First-principles data

Crystal; Symmetry; System; Theory; Result; measured
TaAs; I4_1md, No. 109; -; GGA-PBEsol; lowest optical phonon at the zone centre (negative if imaginary) 118.0 cm⁻¹; -
KScSTe; R3m, No. 160; +1.5% uniaxial deformation along [11-20]; GGA-PBE; volume 28 Å³ per atom; -
CaHfB4C4; P4/m; -; MACE-MPA-0 (machine-learned potential); elastic constant C44 49.02 GPa; -
GeC; Pm, No. 6; +1% uniaxial deformation along [100]; r²SCAN; "density of states within about 0.4 eV of the Fermi level 0.205 states/eV per atom; energy relative to the unstrained cell 0.768 meV/atom; uniaxial stress, positive in tension 2.150 GPa"; -
A15 Nb3Al; -; -; PET-OMAD-S (machine-learned potential); "shear modulus (Hill average) 44.65 GPa; Young's modulus (Hill average) 121.0 GPa; elastic constant C11 218.4 GPa; elastic constant C12 99.05 GPa; elastic constant C44 36.72 GPa; Poisson's ratio (Hill average) 0.355"; -
ScInAl2O6; R3; -1% biaxial strain in the (11-20) plane; GGA-PBEsol; strain normal to the (11-20) plane 0.702 %; -
NbN; Fm-3m, No. 225; -; AM05; bulk modulus 335 GPa; bulk modulus 319 GPa (on a polycrystal)
zinc-blende InAs; F-43m, No. 216; (001)-plane biaxial strain: +2%; r2SCAN+D4; volume 29 Å³ per atom; unstrained InAs (F-43m): volume 27.79 Å³/atom (diffraction)
ordered Mg0.25Cd0.375Zn0.375O; P3m1, No. 156; (11-20)-plane biaxial strain: +1.2%; GGA-PBEsol; "energy relative to the unstrained cell 1.783 meV/atom; mean in-plane stress, positive in tension 1.920 GPa"; -
ordered Ge0.1Si0.9; R3m, No. 160; -; MACE-MPA-0 (machine-learned potential); volume 21 Å³ per atom; -
HfGeN2; P4/mmm; -; optB88-vdW; "density of states within about 0.2 eV of the Fermi level 0.356 states/eV per atom; mean Fermi velocity 6.888 10⁵ m/s; shear modulus (Hill average) 84.65 GPa; Young's modulus (Hill average) 220.5 GPa; elastic constant C11 312.7 GPa; elastic constant C12 131.8 GPa"; -
Hf2CS MAX phase; P6_3/mmc, No. 194; -; GGA-PBEsol; density of states within about 0.2 eV of the Fermi level 0.172 states/eV per atom; -
defect chalcopyrite ZnGa2Se4; -; (001)-plane biaxial strain: +1%; DFT-LDA; mean electron effective mass 0.12 electron masses; -
orthorhombic perovskite MgTiO3; -; -; DFT-LDA; energy relative to the C2/m structure -39.60 meV/atom; -
orthorhombic NiGe; Pnma, No. 62; (001)-plane biaxial strain: -0.8%; GGA-PBE; volume 14 Å³ per atom; unstrained NiGe (Pnma): volume 13.40 Å³/atom (diffraction)
ScN; F-43m, No. 216; with the lattice vectors of InN; GGA-PBEsol; "Poisson's ratio (Hill average) 0.299; longitudinal speed of sound in a polycrystal 7.287 km/s; transverse speed of sound in a polycrystal 3.899 km/s; elastic Debye temperature 520.0 K"; unstrained ScN (Fm-3m): Debye temperature 721 K